With MACE-MPA-0 (machine-learned potential), we obtain for NbW$_{3}$Te$_{8}$ in P$\bar{6}$m2 (remark: doubtful: it includes the strain energy of another functional's geometry) a formation energy per atom of -0.2 eV/atom.

Calculations on a two-dimensional crystal of BP with DFT-LDA yield a valence band maximum below the vacuum level of 5.4 eV.

Calculations on GeSi$_{3}$C$_{3}$Sn in P3m1 with PBE+D3(BJ) yield an electronic DOS in a window of about ±0.2 eV centered on the Fermi energy of 0.122 states/eV per atom.

Calculations on Cu$_{3}$Sn in P6$_{3}$/mmc with MACE-MPA-0 (machine-learned potential) yield a V/N of 15 Å3/atom. As measured, Cu3Sn (Cmcm) has a volume of 14.29 Å³/atom (293 K, diffraction).

With DFT (r2SCAN), we obtain for SiO$_{2}$ in C222$_{1}$ (-4.5% equibiaxial strain in (100)) a V/N of 13 Å3/atom. Experimentally, unstrained SiO2 (C2221) has a volume of 15.08 Å³/atom (diffraction).

With DFT (r2SCAN), we obtain for BaSr$_{2}$Co$_{2}$O$_{6}$ in I4/mmm a magnetic moment per atom of 0.0 μ_B/atom.

With optB88-vdW, we obtain for Pt3S2Se4 in P-3m1 (+1.5% uniaxial strain along [11-20], other dimensions held) (remark: doubtful) an electronic DOS in a window of about ±0.2 eV centered on the Fermi energy of 0.165 states/eV per atom.

With MACE-MPA-0 (machine-learned potential), we obtain for ZrCuInBi in P4/nmm (+2% (001) biaxial strain, out-of-plane dimension fixed) an elastic strain energy of 10.15 meV atom⁻¹ and a mean in-plane stress σ$_{∥}$ (positive = tensile) of 3.531 GPa.

Calculations on Pb$_{4}$Sb$_{2}$O in I4/mmm with DFT (PBEsol) yield a formation energy per atom of -0.3 eV/atom.

With optB88-vdW, we obtain for fluorite-type PtAl2 in Fm-3m a V/N of 17 Å3/atom. In the lab, it shows a volume of 17.20 Å³/atom (diffraction).

With DFT (PBE), we obtain for Li$_{3}$V$_{3}$S$_{5}$Se in Cm (-0.75% equibiaxial strain in (001)) an electronic DOS in a window of about ±0.4 eV centered on the Fermi energy of 0.456 states/eV per atom.

With vdW-DF-C09, we obtain for MnHfO$_{2}$Br$_{2}$ in Pmm2 a calculated energy gap of 1.7 eV.

With DFT (PBE), we obtain for a sheet of In2SeS a conduction-band effective mass of 0.21 m0.

With HSE06@PBE, we obtain for a two-dimensional crystal of SnZnTe$_{2}$ (biaxial strain ε$_{∥}$ = +3%) (remark: doubtful) an electron affinity χ of 4.4 eV.

Calculations on Sn2CGe in P-4m2 with DFT-LDA yield an electronic DOS in a window of about ±0.2 eV centered on the Fermi energy of 0.093 states/eV per atom, a G$_{VRH}$ of 50.02 GPa, a VRH-averaged elastic modulus E of 125.5 GPa, a C$_{11}$ of 150.8 GPa, a C$_{12}$ of 44.59 GPa and a C$_{13}$ of 59.36 GPa.

Calculations on AlAsO4 in I-4 with DFT (PBE) yield a lattice parameter along the a axis of 5.173 Å, a lattice constant c of 7.622 Å and a mass per unit volume of 2.701 g/cm^3. Measurements on AlAsO4 (trigonal, P3121) find a density of 3.359 g/cm³.

Calculations on GaGe in F$\bar{4}$3m with DFT-LDA yield a V/N of 23 Å3/atom.

With PBE0@PBE, we obtain for Hg2ZnTe3 in C2 (+2% biaxial strain in the (100) plane, other dimensions held) a calculated E$_{g}$^dir of 1.796 eV.

With HSE06@PBE, we obtain for Mg3Be3Zn2S8 in C2/m (at 8 GPa) a calculated energy gap of 2.0 eV.

Calculations on VWP$_{2}$Cl$_{2}$ in P$\bar{6}$m2 with PBE+D3(BJ) yield a mass per unit volume of 6.318 g/cm^3, a nearest-neighbor distance averaged over all atoms of 2.479 Å, a lattice parameter along the a axis of 2.930 Å, a lattice constant c of 13.00 Å and a mean bond length between the V site and its 6 nearest neighbours of 2.445 Å.

Calculations on t-ZrO$_{2}$ (-2.4% equibiaxial strain in (001)) with LAK yield an elastic strain energy of 24.81 meV atom⁻¹ and a mean in-plane stress σ$_{∥}$ (positive = tensile) of -14.15 GPa.

Calculations on CdSc$_{2}$Te$_{4}$ in I$\bar{4}$ with DFT (PBE) yield a calculated energy gap of 1.4 eV.

With vdW-DF-cx, we obtain for Cu$_{3}$GeO$_{4}$ in Cm (remark: doubtful: it includes the strain energy of another functional's geometry) a formation energy per atom of -0.7 eV/atom.

Calculations on YScTa2O8 in P2 (+1.6% uniaxial strain along [010]) with DFT (PBEsol) (remark: doubtful) yield a harmonic mean of the directional hole effective masses of 3.040 m0.

Calculations on Cd$_{2}$ZnS$_{2}$Se in I$\bar{4}$m2 (+1% equibiaxial strain in (001)) with DFT-LDA yield a V/N of 23 Å3/atom.

Calculations on CdSn$_{3}$S$_{4}$ in R$\bar{3}$m (+1.5% uniaxial strain parallel to [0001]) with AM05 (remark: doubtful: the gap is so narrow that the bands may be crossed or inverted) yield a calculated E$_{g}$^dir of 0.142 eV.

With HSE06@PBE, we obtain for Rb$_{2}$Na$_{2}$PBr in P4mm a calculated E$_{g}$^dir of 0.844 eV.

Calculations on PbSi2S in Cm (at 3 GPa) with DFT-LDA yield a V/N of 20 Å3/atom.

With DFT-LDA, we obtain for NiAgAl$_{3}$ in P3m1 an electronic DOS in a window of about ±0.4 eV centered on the Fermi energy of 0.220 states/eV per atom.

With PBE+D3(BJ), we obtain for β-SiC ([001] axis strained by -1.5%, remaining dimensions unchanged) a harmonic mean of the directional hole effective masses of 0.497 m0, an elastic strain energy of 3.287 meV atom⁻¹ and an applied uniaxial stress (σ > 0 for tension) of -5.931 GPa. When unstrained SiC (3C, F-43m) is measured, the hole mass is 0.45 m_e.

Calculations on a two-dimensional crystal of ZrMoSe$_{4}$ with PBE+SOC yield a work function Φ of 5.1 eV.

Calculations on ordered Si$_{0.5}$Ge$_{0.5}$ in Pm ([001] axis strained by -3%, remaining dimensions unchanged) with Tersoff (force field) (remark: without LO-TO splitting) yield a highest optical phonon frequency at Γ of 524 cm⁻¹. In the lab, Si0.5Ge0.5 (diamond-type random alloy, Fd-3m) shows a highest zone-centre phonon of 490 cm⁻¹ (film, 300 K, Raman scattering).